First-principles data

Task: estimate the DFT (PBE) result for Ag₃CuNi₂Sn₂ (P-4m2, No. 115).
Answer: E_f 0.04 eV atom⁻¹

Q: What does PET-OMat-S (machine-learned potential) give for Zn₂Bi (P6/mmm, No. 191)?
A: The E_f is 0.19 eV atom⁻¹.

Q: What does DFT-LDA give for MgGe₂SiO₅ (P3m1, No. 156) (remark: doubtful: it includes the strain energy of another functional's geometry)?
A: The E_f is -1.79 eV atom⁻¹.

Q: What does PBE+D3(BJ) give for CuAlOSe (Pmm2)?
A: The E_f is -0.74 eV atom⁻¹.

Task: estimate the r2SCAN meta-GGA result for CaCu5-type SrPt₅ (remark: doubtful: it includes the strain energy of another functional's geometry).
Answer: E_f -0.60 eV atom⁻¹

Q: What does DFT (PBE) give for TaSi₄C₅ (R3m, No. 160)?
A: The E_f is -0.11 eV atom⁻¹.

Task: estimate the SevenNet-l3i5 (machine-learned potential) result for Y₄PO₄Cl (C2/m, No. 12).
Answer: E_f -2.95 eV atom⁻¹

In experiments on GeO2 (phase not stated), the formation enthalpy is -538 kJ/mol (298 K).
Task: estimate the MACE-MPA-0 (machine-learned potential) result for GeO2 (I41/amd).
Answer: E_f -1.73 eV atom⁻¹

Task: estimate the r2SCAN+rVV10 result for Sn₃SO₆ (Cmcm, No. 63).
Answer: E_f -1.49 eV atom⁻¹

In the lab, HfO2 (phase not stated) shows a formation enthalpy of -266 kcal/mol (298 K).
Q: What does DFT (PBE) give for rutile HfO₂ (remark: doubtful)?
A: The E_f is -3.44 eV atom⁻¹.

Q: What does DFT (PBEsol) give for Sr2HfTiO6 (I4/m)?
A: The E_f is -3.37 eV atom⁻¹.

Task: estimate the DFT (PBEsol) result for Zr₂GeO₆ (Immm, No. 71).
Answer: E_f -2.67 eV atom⁻¹

Task: estimate the PET-MAD-S 1.6 (machine-learned potential) result for InGaSSe (P-3m1) (remark: doubtful: it includes the strain energy of another functional's geometry).
Answer: E_f -0.67 eV atom⁻¹

Q: What does SevenNet-l3i5 (machine-learned potential) give for HfZrTiN₃ (P3m1, No. 156)?
A: The E_f is -1.73 eV atom⁻¹.

In experiments on Nb3Pb (Pm-3n), the formation enthalpy is -41.6 kJ/mol (high-temperature direct synthesis calorimetry).
Q: What does PET-OMAD-S (machine-learned potential) give for Nb₃Pb (Pm-3m, No. 221)?
A: The E_f is 0.15 eV atom⁻¹.

Q: What does DFT (PBEsol) give for Al₃P₂As (P-3m1, No. 164)?
A: The E_f is -0.32 eV atom⁻¹.

Task: estimate the rev-vdW-DF2 result for WPt₃SSe₇ (P3m1, No. 156).
Answer: E_f -0.33 eV atom⁻¹

Q: What does rVV10 give for Co₄GeSi (Pmc2₁, No. 26) (moments aligned ferromagnetically) (remark: doubtful: it includes the strain energy of another functional's geometry)?
A: The E_f is -0.21 eV atom⁻¹.

Task: estimate the LAK result for SrCa2Zr2Nb2O12 (R-3m) (remark: doubtful: it includes the strain energy of another functional's geometry).
Answer: E_f -3.25 eV atom⁻¹

Q: What does vdW-DF-cx give for Sr₂HfSnO₆ (P4/mmm, No. 123) (remark: doubtful: it includes the strain energy of another functional's geometry)?
A: The E_f is -3.10 eV atom⁻¹.

Task: estimate the DFT-LDA result for PbCdS₂ (R-3m, No. 166).
Answer: E_f -0.68 eV atom⁻¹

Q: What does DFT (PBEsol) give for HfSi₃C₄ (P3m1, No. 156)?
A: The E_f is -0.11 eV atom⁻¹.

Q: What does MS2 give for MgRe₄O₈ (R-3m, No. 166) (remark: doubtful: it includes the strain energy of another functional's geometry)?
A: The E_f is -1.38 eV atom⁻¹.

Q: What does PET-OMat-S (machine-learned potential) give for Ni₄GeSi (P-6m2, No. 187)?
A: The E_f is -0.38 eV atom⁻¹.

Q: What does DFT (PBE) give for Tb₃VCd₅ (R-3, No. 148)?
A: The E_f is -0.14 eV atom⁻¹.

Task: estimate the DFT (PBEsol) result for Zn₂SO₄ (P2/c, No. 13) (remark: doubtful: it includes the strain energy of another functional's geometry).
Answer: E_f -1.22 eV atom⁻¹

Q: What does DFT-LDA give for Zr₂PtS₂Se₄ (P3m1, No. 156) (remark: doubtful: it includes the strain energy of another functional's geometry)?
A: The E_f is -1.15 eV atom⁻¹.

Task: estimate the DFT (PBE) result for YAl₂Si₂ (P-3m1, No. 164).
Answer: E_f -0.40 eV atom⁻¹

Task: estimate the r2SCAN+D3(BJ) result for WMo₃S₈ (Pmm2, No. 25).
Answer: E_f -1.04 eV atom⁻¹

Q: What does DFT (PBEsol) give for NaBiS2 (R-3m)?
A: The E_f is -0.78 eV atom⁻¹.

Task: estimate the SCAN result for VNb₂WC₄ (Pmm2, No. 25) (remark: doubtful: it includes the strain energy of another functional's geometry).
Answer: E_f -0.13 eV atom⁻¹

Task: estimate the DFT (PBEsol) result for Hg₃P₂ (Pn-3m, No. 224).
Answer: E_f 0.39 eV atom⁻¹